DFT results

Task: estimate the HISS+SOC result for Cu3Au-type TiIr3 (at a pressure of 2 GPa).
Answer: computed bandgap 0.00 eV

Q: What does evGW0@r²SCAN give for SnPt2S3Se3 (space group P3m1)?
A: The computed bandgap is 1.32 eV.

Task: estimate the HSE06 result for rhombohedral In2Al5Sb6As (space group R3m).
Answer: computed bandgap 0.60 eV

Task: estimate the PBEsol+DMFT result for trigonal Hf3TiBi2As2 (space group P-3m1) (P-3m1 ordering, 50% unlike pairs).
Answer: computed bandgap 0.00 eV

Q: What does HSE06 give for Mg2Ti2Ir2InAl (space group P-4m2)?
A: The computed bandgap is 1.24 eV.

Task: estimate the HSEsol result for monoclinic AgCd2InSe4 (space group Cm).
Answer: computed bandgap 0.61 eV

Task: estimate the HSE12s+SOC result for orthorhombic ScHfAu4Si2 (space group Amm2).
Answer: computed bandgap 0.00 eV

Task: estimate the r²SCAN result for monoclinic Mg6Zn3HgS2Te8 (space group Cm) ((100) in-plane biaxial strain of -1%).
Answer: computed bandgap 0.89 eV

Task: estimate the r²SCAN+D3(BJ) result for dimorphite (tetraarsenic trisulfide) ((001) in-plane biaxial strain of +0.5%).
Answer: computed bandgap 2.17 eV

Task: estimate the TPSSh result for hexagonal zinc telluride (ZnTe) (space group P6_422).
Answer: computed bandgap 1.10 eV
In experiments on ZnTe (phase not stated), the band gap is 2.25 eV (direct, mainly room-temperature values).

Q: What does r²SCAN+SOC give for cubic Sc2PdCu (space group Fm-3m)?
A: The computed bandgap is 0.00 eV.

Q: What does HSE06+D3(BJ) give for SbCl3 (space group Ama2)?
A: The computed bandgap is 3.88 eV.

Task: estimate the rev-vdW-DF2 result for GeP4S7 (space group P-3m1).
Answer: computed bandgap 0.46 eV

Task: estimate the HSE06 result for orthorhombic FePd4Au (space group Pmmm) (moments aligned ↑↑↓↓).
Answer: computed bandgap 0.00 eV

Q: What does r²SCAN give for trigonal SrPbCu2As2 (space group P-3m1)?
A: The computed bandgap is 0.00 eV.

Q: What does DSH give for orthorhombic WMoS4 (space group Pmmn)?
A: The computed bandgap is 1.62 eV.
In the lab, WMoS4 (alloy, P63/mmc) shows a band gap of 1.4 eV (photoluminescence at ambient conditions).